evGW0@PBEsol run on InAlP2 (P-4m2), +1% biaxial strain in the (001) plane finished: computed bandgap energy = 2.3 eV; vs experiment: In0.5Al0.5P (zincblende random alloy, F-43m): smallest direct gap 2.6 eV (film, low-temperature optical absorption)
HSE run on ordered Sc0.5Ga0.5N (Pmc21) finished: computed bandgap energy = 3.7 eV
HSE run on CaZn3SeTe3 (R3m), at 2 GPa finished: computed bandgap energy = 2.4 eV
HSE run on W2GaC (P63/mmc), at 3 GPa finished: computed bandgap energy = 0.0 eV
HSE run on Mg3VO4 (P2/c) finished: computed bandgap energy = 3.3 eV
GGA-PBEsol run on Ca2Rh2Mg (Immm) finished: computed bandgap energy = 0.0 eV
PBE0+SOC run on InGa4Al2Sb7 (R3m) finished: computed bandgap energy = 1.1 eV
LAK run on Zr2Ga (I4/mcm) finished: computed bandgap energy = 0.0 eV; vs experiment: band gap 0 eV (C16, a metal, no gap)
HISS run on α-SnS (Pnma), under uniaxial strain of -1% in the [001] direction finished: computed bandgap energy = 1.5 eV; vs experiment: unstrained SnS (orthorhombic, Pnma): band gap 1.09 eV (300 K, direct)
AM05 run on In2Al3P3Sb2 (R3m), using the Ga2Al3P3Sb2 cell parameters finished: computed bandgap energy = 0.0 eV
optPBE-vdW run on Sn2Zn2Se3Te (Cm) finished: computed bandgap energy = 0.4 eV
HSE run on L12 Mn3Ge, +1% equibiaxial strain in (001) finished: computed bandgap energy = 0.0 eV; vs experiment: unstrained Mn3Ge (phase not stated): band gap 0 eV (a metal, no gap)
HSE12 run on tetragonal ZrO2, under uniaxial strain of -2% in the [001] direction finished: computed bandgap energy = 6.0 eV; vs experiment: unstrained ZrO2 (tetragonal, P42/nmc): band gap 5.8 eV
PBEsol+DMFT run on Zr2CoNi (P21/m), at 4 GPa finished: computed bandgap energy = 0.0 eV
LDA run on Li2TiF6 (P-31m), using the Li2HfF6 cell parameters finished: computed bandgap energy = 4.6 eV
HSE run on CsPbSb (R3m) finished: computed bandgap energy = 0.6 eV
HSE run on SnPb3F4Br4 (Cm), under uniaxial strain of -1.6% in the [010] direction finished: computed bandgap energy = 3.3 eV
RS-DDH+SOC run on MgZn2S2Te (Imm2) finished: computed bandgap energy = 2.3 eV
HSE run on WSe2 (R3m), using the WS2 cell parameters finished: computed bandgap energy = 1.2 eV; vs experiment: WSe2 (P63/mmc): band gap 1.2 eV (n-type)
BEEF-vdW run on ordered In0.5Al0.5Cl3 (C2) finished: computed bandgap energy = 3.6 eV
RS-DDH run on Tl3In2Cl2Br3 (Cm), -2.4% equibiaxial strain in (001) finished: computed bandgap energy = 2.9 eV
WC run on Ag2CuNbTe4 (P-42m) finished: computed bandgap energy = 0.9 eV
PBEsol+DMFT run on Mn4Al3Si (P4/mmm), +1.5% biaxial strain in the (001) plane finished: computed bandgap energy = 0.0 eV
HISS run on SnCuGe (F-43m) finished: computed bandgap energy = 0.0 eV
HSE03 run on NiCu4 (I4/m), +2.4% equibiaxial strain in (001) finished: computed bandgap energy = 0.0 eV; vs experiment: unstrained Cu0.8Ni0.2 (alloy): band gap 0 eV (metallic, no gap)
HSE run on CsBaSrO6I (R3) finished: computed bandgap energy = 4.2 eV
MGGAC run on LaYTa2O8 (P2) finished: computed bandgap energy = 4.7 eV
PBEsol+D3(BJ) run on CaSn2As (P4/mmm), on the lattice of CaSn2Sb finished: computed bandgap energy = 0.0 eV
HISS run on SrInSn4 (C2/m) finished: computed bandgap energy = 0.0 eV
HSE run on RuO2 (P42/mnm), -2.25% (001) biaxial strain, out-of-plane dimension fixed finished: computed bandgap energy = 0.0 eV; vs experiment: unstrained RuO2 (P42/mnm): band gap 0 eV (a metal, no gap)
HISS run on CuAsS2 (Pnma), using the CuSbS2 cell parameters finished: computed bandgap energy = 0.8 eV
PBEsol+SOC run on MgLu3Y2 (P4/mmm), using the MgLa3Y2 cell parameters finished: computed bandgap energy = 0.0 eV